{"formula": "AlSiO3", "sg": "P-31m, no. 162", "xc": "r2SCAN-L", "hole mass (harmonic mean over directions) [m_e]": 0.916}
{"formula": "ordered PbSe0.5S1.5", "sg": "Pmc2_1, no. 26", "xc": "GGA-PBEsol", "volume [Å³ per atom]": 23.7}
{"formula": "cinnabar (mercuric sulfide)", "sg": "P3_221, no. 154", "case": "-1.5% biaxial strain in the (11-20) plane", "experiment": "unstrained HgS (P3221): volume 23.55 Å³/atom (diffraction)", "xc": "HSE06+D3", "volume [Å³ per atom]": 24.9}
{"formula": "UNi2Si2", "sg": "P4/nmm, no. 129", "experiment": "UNi2Si2 (ThCr2Si2 type, I4/mmm): band gap 0 eV (a metal, no gap)", "xc": "r²SCAN", "remark": "not the ground state", "computed band gap [eV]": 0.00}
{"formula": "Ge6Si5C5", "sg": "Cm, no. 8", "case": "at 4 GPa", "xc": "LDA", "density of states within about 0.4 eV of the Fermi level [states/eV per atom]": 0.224}
{"formula": "In2HfBr2I4", "sg": "C2/m", "xc": "r²SCAN", "mean electron mass [electron masses]": 1.09}
{"formula": "Cu8Si", "sg": "I4/mmm, no. 139", "xc": "GGA-PBEsol", "energy of formation [eV per atom]": -0.06}
{"formula": "SrPd2AsP3", "sg": "Imm2, no. 44", "case": "+0.8% biaxial strain in the (010) plane", "xc": "r2SCAN+SOC", "density of states within about 0.2 eV of the Fermi level [states/eV per atom]": 0.183, "energy relative to the unstrained cell [meV/atom]": 1.458, "mean in-plane stress, positive in tension [GPa]": 1.377}
{"formula": "Mg3SnSi2O8", "sg": "C2/m, no. 12", "case": "+2% biaxial strain in the (100) plane, other dimensions held", "xc": "DD-RSH-CAM", "computed band gap [eV]": 4.43}
{"formula": "potassium hexafluoroiodate (KIF6)", "sg": "R-3m, no. 166", "xc": "LDA", "volume [Å³ per atom]": 15.8}
{"formula": "Y5Ga3N8", "sg": "C222, no. 21", "xc": "r²SCAN", "remark": "doubtful", "mean electron mass [electron masses]": 0.39}
{"formula": "NiZnC6N6", "sg": "Fm-3m", "xc": "AM05+U", "volume [Å³ per atom]": 18.7}